Computed values

We ran DFT (r2SCAN) on a 2D form of ZrSnSe4 (space group P2/m) (1-layer) (remark: doubtful: it includes the strain energy of another functional's geometry) and found that its ΔH_f is -0.9 eV/atom.
When RbSn4P3O12 (space group F-43c) is calculated with DFT (r2SCAN), the atomic volume is 18 Å³/atom.
When Ba2YNbO6 (space group Fm-3m) is calculated with DFT-PBE, the atomic volume is 15 Å³/atom. In the lab, Ba2YNbO6 (Fm-3m) shows a volume of 14.99 Å³/atom (diffraction).
When a sheet of HfTiS4 (space group P2/m) (1 layer) is calculated with DFT (LDA) (remark: doubtful: the gap is so narrow that the bands may be inverted), the harmonic average of the effective mass of holes over crystal directions is 0.168 mₑ.
When Te3Se (space group Im-3m) is calculated with PET-OMAD-S (machine-learned potential), the arithmetic mean of the Voigt and Reuss shear moduli is 9.45 GPa and the Young's modulus E in the Hill approximation is 26.83 GPa.
We ran PBE+D3(BJ) on substitutional gallium on the mercury site (GaHg) (site 2 of 2) in CuHg3S4 (space group Pmm2) (with 8.33% gallium) (remark: doubtful: the average over energy may be far from the value at the Fermi level itself, and can even change the other way) and found that its DOS within ~0.4 eV of E_F is 0.314 states/eV per atom.
We ran Stillinger-Weber (force field) on Cd2Zn2SeTe3 (space group R3m) and found that its arithmetic mean of the Voigt and Reuss shear moduli is 22.18 GPa, its Young's modulus E in the Hill approximation is 57.92 GPa, its C11 is 83.52 GPa, its C12 is 35.44 GPa, its C13 is 31.95 GPa and its C33 is 81.73 GPa.
When B1 AgCl(0 0 1) surface (5.4 Å thick film) is calculated with DFT-PBEsol, the computed E_gap is 1.3 eV. As measured, bulk AgCl (Fm-3m) has a band gap of 3.2 eV (indirect).
When ordered Sc0.6In0.4N(1 0 0) surface (space group C2/m) (9.2 Å thick film) is calculated with DFT (r2SCAN), the surface formation energy is 2.6 J/m^2.
When YScN2(1 1 0) surface (space group P4/mmm) (7.1 Å thick film) is calculated with hybrid DFT (HSE06), the computed minimum vertical band gap is 1.158 eV.
We ran DFT-PBEsol on NaCd (space group Pmmn) and found that its computed E_gap is 0.0 eV.
We ran PET-OMat-S+D3(BJ) (machine-learned potential) on Bi4Se5S (space group Pm) and found that its atomic volume is 28 Å³/atom.
When a neutral arsenic self-interstitial (As_i) in Ga4Al2As5Sb (space group P3m1) (36-atom supercell) is calculated with PBEsol+D3(BJ) (remark: doubtful), the total spin magnetic moment of the cell is 0.124 Bohr magnetons and the largest atomic spin magnetic moment is 0.024 Bohr magnetons.
We ran DFT-PBEsol on Fe substituting for V in α-Sr2VO4 (space group I4/mmm) (1 in 5) and found that its DOS within ~0.4 eV of E_F is 0.270 states/eV per atom, its spin polarization near E_F is 74.00 %, its total spin magnetic moment of the cell is 2 Bohr magnetons and its largest atomic spin magnetic moment is 0.580 Bohr magnetons.
We ran DFT-PBEsol on Rb4PdPtCl8 (space group I4/mmm) (remark: doubtful) and found that its harmonic average of the effective mass of holes over crystal directions is 6.013 mₑ.
When 2H-GaAs(10-10) surface (13.8 Å thick film) is calculated with PBE0@PBE, the computed minimum vertical band gap is 2.120 eV. As measured, bulk GaAs (zincblende, F-43m) has a band gap of 1.43 eV.
We ran LAK on chalcopyrite BeSiAs2(1 1 0) surface (11.3 Å thick film) and found that its computed E_gap is 0.9 eV.
We ran DFT-PBE on Ta substituting for Zr in ZrAgCu4 (space group F-43m) (1 in 4) (remark: doubtful: it includes the strain energy of another functional's geometry) and found that its energy of substitution is 1.6 eV.
When TaNbCo3Ga (space group P-6m2) is calculated with DFT-PBE, the ΔH_f is -0.3 eV/atom.
When a 2D form of rhombohedral MoS2 (4L) is calculated with DFT (LDA) (remark: doubtful), the ionization potential is 5.3 eV. Measurements on MoS2 (2H monolayer, P63/mmc) find an ionisation energy of 6.02 eV (monolayer, UPS).
We ran DFT (LDA) on Ga substituting for Zn in Zn2Al5 (space group C2/m) (1 in 10) (remark: doubtful: it includes the strain energy of another functional's geometry) and found that its energy of substitution is 0.0 eV.
When the (10-10) surface of In3AlGa2N6 (space group P31m) (5.1 Å film) is calculated with DFT (r2SCAN), the CBM depth below vacuum is 4.5 eV.
When Ga5N2P2As (space group R3m) is calculated with PET-OMAD-S (machine-learned potential), the ΔH_f is -0.2 eV/atom.
We ran PET-OMAD-S (machine-learned potential) on TaNbN2 (space group P-6m2) and found that its wavenumber of the lowest-lying optical phonon at the Brillouin zone centre (negative if imaginary) is 162.4 cm-1.